Pb₂CGe in #160, (112̄0) slab, 9.9 Å film by PBEsol => work function 3.99 eV
alpha-SnO in P4/nmm, Sb substituting for Sn, 1 in 16 by LDA => density of states within about 0.4 eV of the Fermi level 0.068 states/eV per atom
SnCu₃ in #194, (0001) slab, 4.3 Å film by SevenNet-l3i5 (machine-learned potential) => surface energy 0.83 J/m²
WSeTe in #160, atomically thin sheet, 2 layers by PBE+D3(BJ) => cleavage energy 0.66 J/m²
Ti₂HfN₃ in #164 by SevenNet-l3i5 (machine-learned potential) => shear modulus (Hill average) 131.0 GPa, Young's modulus (Hill average) 337.8 GPa, elastic constant C11 422.6 GPa, elastic constant C12 178.4 GPa, elastic constant C13 193.5 GPa, elastic constant C33 430.6 GPa
Zr₄HfC₂N₃ in #12, neutral zirconium-site vacancy (VZr) (site 2 of 2), 30-atom cell, from the pure elements by revTPSS (remark: doubtful: it includes the strain energy of another functional's geometry) => formation energy 6.36 eV
Al₂GaP₂N in #44, (1 0 0) slab, 9.0 Å film by PBE0@PBE => calculated smallest direct gap 2.344 eV
TaWC2 in Pmm2, neutral C vacancy (next to 4 Ta and 2 W), 32-atom cell by PBE => density of states within about 0.4 eV of the Fermi level 0.498 states/eV per atom
TiCo in #221, (1 1 0) slab, 12.5 Å film by PBEsol (remark: doubtful) => density of states within about 0.2 eV of the Fermi level 0.969 states/eV per atom
SnGe₄Te₅ in #8, (0 1 0) slab, 8.4 Å film by PBE => electron affinity 4.00 eV
Zn₂CdMgS₄ in #8, (0 1 0) slab, 7.8 Å film by r2SCAN => ionization potential 6.49 eV
NbP in #109, (1 1 0) slab, 7.1 Å film by rev-vdW-DF2 => work function 4.18 eV
Nb₃Ta₅C₂N₂ in #6 by r2SCAN => density of states within about 0.4 eV of the Fermi level 0.375 states/eV per atom, energy of mixing from Nb4CN and Ta4CN in the P21/m structure -6.258 meV/atom
Ti₂ZrN₃ in #12, (1 0 0) slab, 19.6 Å film by PBEsol => surface energy 1.27 J/m²
Ga₂PdLi in #225, (1 1 0) slab, 4.4 Å film by PBE => mean distance to the nearest neighbour 2.673 Å, distance between the film's outermost nuclei 3.364 Å, shortest distance between two atoms 2.623 Å
Ga₃AlTeSeS₂ in #1 by LDA => mean electron effective mass 0.34 electron masses
BiY₂O₂ in #139, neutral native yttrium interstitial (Yᵢ), 25-atom cell by r2SCAN => density of states within about 0.4 eV of the Fermi level 0.165 states/eV per atom
Ta₄N₅ in #87, (0 0 1) slab, 6.4 Å film by PBE => work function 2.82 eV
Hf₄Si₄P₂ICl in #107 by PBE (remark: doubtful: it includes the strain energy of another functional's geometry) => formation energy -0.67 eV per atom
MoTa in #65, manganese incorporated on the molybdenum sublattice (MnMo), 25% Mn by PBE => density of states within about 0.4 eV of the Fermi level 0.709 states/eV per atom
VSe₂ in #164 by LDA (remark: not the ground state; doubtful: it includes the strain energy of another functional's geometry) => formation energy -0.72 eV per atom
Zn₄Hg₂Se₃Te₃ in #156, bismuth incorporated on the tellurium sublattice (BiTe) (site 2 of 3), 1 in 9 by PBEsol => substitution energy 1.44 eV
GaAuLi₂ in #216, (1 1 0) slab, 8.7 Å film by WC (remark: doubtful: it includes the strain energy of another functional's geometry) => surface energy 0.98 J/m²
AlGaAs2 in Cm by SCAN (remark: doubtful: it includes the strain energy of another functional's geometry) => formation energy -0.48 eV per atom
GeHf₂O₆ in #21, nitrogen incorporated on the oxygen sublattice (NO) (next to 2 Hf), 4.17% N by PBE => net spin moment of the cell 1.004 μB, largest spin moment on one atom 0.526 μB
beta-SrSi2 in I41/amd by PBE+D4 (remark: doubtful: it includes the strain energy of another functional's geometry) => formation energy -0.36 eV per atom [measured: formation enthalpy = -120.9 kJ/mol (298 K, Knudsen effusion mass spectrometry and weight loss)]
HgZnB₄C₂Si₂ in #6 by PET-MAD-S 1.6 (machine-learned potential) => volume 13.1 Å³ per atom
MoW₃S₆Se₂ in #8 by SevenNet-l3i5+D3(BJ) (machine-learned potential) (remark: without LO-TO splitting) => highest zone-center phonon frequency 425 cm⁻¹
OsSe₂ in #205, neutral selenium-site vacancy (VSe), 24-atom cell by r2SCAN => mean outward shift of the defect site's first shell of neighbours 0.004 Å, largest shift of a host atom 0.290 Å
FeNiSi4 in R-3m by PBE => density of states within about 0.4 eV of the Fermi level 0.419 states/eV per atom
VTiSi₂ in #71, (1 0 0) slab, 5.1 Å film by RPBE => density of states within about 0.2 eV of the Fermi level 0.741 states/eV per atom
LiMg₇ in #187 by r2SCAN+rVV10 => density of states within about 0.4 eV of the Fermi level 0.344 states/eV per atom